Simulation summary

A7 P [R-3m], +0.5% uniaxial strain along [1-100] by N12 => density of states within about 0.2 eV of the Fermi energy 0.149 states/eV per atom
hunchunite (Au2Pb) by AM05 => volume per atom 20.9 Å^3/atom [experiment: volume = 20.75 Å³/atom (diffraction)]
C14H18Au2Cl4N2 [C2/m], +1.5% equibiaxial strain in (001) by r²SCAN+D3(BJ) => energy relative to the unstrained structure 0.443 meV atom⁻¹, mean biaxial stress (tension positive) 0.421 GPa
Zn3Al4Ga [R-3m] by HSE => computed band-gap energy 0.00 eV
Ba4ZnAg2Al [C2] by r²SCAN => volume per atom 36.4 Å^3/atom
Pb4CdS3Se2 [R3m] by AM05 (remark: doubtful: it includes the strain energy of another functional's geometry) => ΔEf -0.54 eV atom⁻¹
AgYF4 [P4/mmm] by r²SCAN => median of the optical transition energies 12.14 eV
Pb2H3I [P-3m1] by GGA-PBEsol => density of states within about 0.2 eV of the Fermi energy 0.070 states/eV per atom, elastic constant C11 51.98 GPa, elastic constant C12 43.60 GPa, elastic constant C13 19.71 GPa, elastic constant C33 72.51 GPa, elastic constant C44 21.73 GPa
MnFe4Pt3Pd4 [Pmmm], +3% [100]/[010] shear strain by HSE (remark: not the ground state) => net spin moment 1.70 μB per atom
Ca2Ir4InGe3 [P-4m2], -3.6% [001] uniaxial strain by HISS => volume per atom 18.3 Å^3/atom
Mg2Sc2Pt3 [R-3m], +3% equibiaxial strain in (0001) by r²SCAN => volume per atom 19.2 Å^3/atom
Al2B4SbPAs4 [Cm] by r²SCAN+rVV10 => ΔEf -0.05 eV atom⁻¹
WTiSe3Te [P-3m1] by r²SCAN+rVV10 => density of states within about 0.4 eV of the Fermi energy 0.277 states/eV per atom
MnFe2Co4Pt2 [P3m1] by HISS (remark: doubtful: the cells may be in different spin or electronic states, so their differences needn't come from the stated change) => density of states within about 0.2 eV of the Fermi energy 0.282 states/eV per atom, spin polarization near the Fermi level -21.25 %, max. atomic spin moment ms 3.783 μ_B
Mn3STe2 [Imm2], on the lattice of Zn3STe2 by r²SCAN => density of states within about 0.2 eV of the Fermi energy 0.221 states/eV per atom, spin polarization near the Fermi level -61.33 %, max. atomic spin moment ms 4.418 μ_B
Ta8Ru3Mg [P4/mmm] by MACE-MPA-0 (machine-learned potential) => volume per atom 17.3 Å^3/atom
Ta5NbMo6 [Immm], -3% biaxial strain in the (100) plane by r²SCAN => maximum distance from Mo to its first-shell neighbors 2.829 angstrom, out-of-plane strain normal to (100) 3.401 %
YInPt2O7 [Imma] by HSE => ΔEf -1.61 eV atom⁻¹
InAl4N2P3 [R3m], -1% biaxial strain in the (0001) plane by r²SCAN => volume per atom 17.0 Å^3/atom
Bi3As5Te6 [Pm], +2% equibiaxial strain in (001) by r²SCAN => volume per atom 30.8 Å^3/atom
B8 magnesium telluride by r²SCAN+SOC => computed band-gap energy 1.12 eV [experiment: MgTe (phase not stated): band gap = 3.49 eV]
Co21Ga2B6 [Fm-3m] by BEEF-vdW => density of states within about 0.4 eV of the Fermi energy 1.127 states/eV per atom, spin polarization near the Fermi level -52.19 %, max. atomic spin moment ms 1.739 μ_B
MgY2Zn2Cd2 [P1] by GGA-PBEsol => ΔEf -0.31 eV atom⁻¹
PbZnTe2 [R3m], +1% biaxial strain in the (0001) plane by HSE06+D3 => length of lattice vector a 4.393 angstrom, unit-cell parameter c 25.49 angstrom, theoretical density 6.170 g cm⁻³, ⟨dNN⟩ 2.786 angstrom, minimum first-shell distance around Zn 2.587 angstrom, maximum distance from Zn to its first-shell neighbors 2.982 angstrom